DFT results

| crystal | space group | system | method | mean atomic volume [A^3/atom] | lab value |
|---|---|---|---|---|---|
| tetragonal lead metastannate | I4/m, #87 | (001)-plane biaxial strain: -3% | SevenNet-l3i5 (machine-learned potential) | 17 | unstrained PbSnO3 (Fd-3m): volume 15.39 Å³/atom (diffraction) |
| monoclinic AlInCu2O4 | C2/m, #12 | -1.6% strain applied along the [010] axis | PET-MAD-S 1.6 (machine-learned potential) | 12 | - |
| orthorhombic NbTaN2 | Imm2, #44 | - | LAK | 11 | - |
| hexagonal VTaN2 | P-6, #174 | - | DFT-r2SCAN | 10 | - |
| monoclinic GeSi3C3Sn | Cm, #8 | - | PET-OMat-S (machine-learned potential) | 14 | - |
| rhombohedral ScInO3 | R3c, #161 | at 5 gigapascals | CHGNet 0.3.0 (machine-learned potential) | 12 | - |
| orthorhombic MoW | Cmme, #67 | (001)-plane biaxial strain: +0.8% | DFT-r2SCAN | 16 | - |
| rhombohedral FeCr3Mn2O8 | R-3m, #166 | - | PBE+U | 11 | - |
| rhombohedral AlY3O6 | R3, #146 | -3.6% strain applied along the [11-20] axis | PET-MAD-S 1.6 (machine-learned potential) | 13 | - |
| tetragonal RuNi | P4/mmm, #123 | - | revPBE | 13 | - |
| Mo2Se3Te | P3m1 | P3m1 order with 24% unlike pairs | PET-OMat-S+D3(BJ) (machine-learned potential) | 21 | - |
| SrSc2TiO6 | R32 | - | DFT-PBEsol | 12 | - |
| Pb2SSe | R-3m | - | DFT-PBEsol | 27 | - |
| wurtzite indium(III) antimonide | - | +0.75% strain applied along the [1-100] axis | DFT (LDA) | 34 | unstrained InSb (F-43m): volume 33.85 Å³/atom (diffraction) |
| tetragonal Nb4N5 | I4/m, #87 | (100)-plane biaxial strain: -4.5% | DFT-PBE | 11 | unstrained Nb4N5 (I4/m): volume 11.28 Å³/atom (diffraction) |
| tetragonal Ni3RuSi8 | P4/mmm, #123 | - | MACE-MPA-0 (machine-learned potential) | 14 | - |